Calculated properties

[DFT-PBE] alpha-zirconium [P63/mmc, No. 194], biaxially strained by +2% in the (0001) plane: resistivity times mean free path, ρλ (in the basal plane) = 15.61 10⁻¹⁶ Ω m², resistivity times mean free path, ρλ (along c) = 12.11 10⁻¹⁶ Ω m², energy relative to the unstrained cell = 8.732 meV/atom, mean in-plane stress, positive in tension = 2.893 GPa
[MACE-MPA-0 (machine-learned potential)] LiGa [Fd-3m], -1% biaxial strain in the (001) plane: volume = 15 Å³ per atom [expt.: unstrained LiGa (Fd-3m): volume 14.54 Å³/atom (diffraction)]
[PET-OMAD-S (machine-learned potential)] In [I4/mmm], at 0.5 GPa (remark: doubtful): volume = 25 Å³ per atom [expt.: In (I4/mmm) at ambient pressure: volume 26.02 Å³/atom (diffraction)]
[DFT (LDA)] trigonal NbVC [P3m1, No. 156], in the TaNbC lattice: density of states within about 0.2 eV of the Fermi level = 0.711 states/eV per atom
[AM05] BaCd [Pm-3m]: volume = 35 Å³ per atom
[HSE06@PBE] cubic BN (boron nitride) [F-43m, No. 216], biaxially strained by +1% in the (111) plane: calculated band gap = 5.8 eV [expt.: unstrained BN (cubic, F-43m): band gap 6.36 eV (indirect)]
[DFT-PBEsol] LuVS4 [I41/amd]: elastic constant C33 = 132.4 GPa, elastic constant C44 = 23.25 GPa, Poisson's ratio (Hill average) = 0.340, longitudinal speed of sound in a polycrystal = 4.671 km/s, transverse speed of sound in a polycrystal = 2.298 km/s, elastic Debye temperature = 272.6 K
[DFT-r2SCAN] cubic KTO: lattice constant a = 3.996 Å, density = 6.976 g/cm³, mean distance to the nearest neighbour = 2.163 Å, shortest distance from O to its first shell of neighbours = 1.998 Å, longest distance from O to its first shell of neighbours = 1.998 Å [expt.: a = 3.989 Å (single crystal), density 7.012 g/cm³ (cubic perovskite)]
[HSE06@PBE] Li2O [Fm-3m]: calculated band gap = 6.7 eV [expt.: band gap 8.0 eV (single crystal)]
[DFT-PBE] calcite calcium carbonate (remark: doubtful: it includes the strain energy of another functional's geometry): energy of formation = -2.3 eV per atom [expt.: formation enthalpy -1207 kJ/mol (marble (calcite), 298 K)]
[DFT-PBEsol] silicon-I, external pressure of 6 GPa: static permittivity = 13 [expt.: Si (diamond, Fd-3m) at ambient pressure: static permittivity 12]
[DFT-r2SCAN] cesium silver antimony chloride double perovskite, +3.6% biaxial strain parallel to (111), zero out-of-plane strain: mean distance to the nearest neighbour = 2.922 Å, shortest distance from Ag to its first shell of neighbours = 2.794 Å, longest distance from Ag to its first shell of neighbours = 2.794 Å